Simulation summary

We ran r2SCAN+rVV10 on alpha-As2Te3 [C2/m] and found that its compression modulus is 26 GPa. Experiment gives it a bulk modulus of 24 GPa (powder, high-pressure X-ray diffraction). We ran r2SCAN+rVV10 on cubic double perovskite Ba2ZnUO6 and found that its compression modulus is 128 GPa. When cadmoselite (cadmium selenide) is calculated with r2SCAN+rVV10, the compression modulus is 54 GPa. Experiment gives it a bulk modulus of 53 GPa (wurtzite). When spinel calcium chromite is calculated with r2SCAN+U, the compression modulus is 171 GPa. Experiment gives CaCr2O4 (Pnma) a bulk modulus of 183 GPa (295 K, synchrotron X-ray diffraction to 16.2 GPa).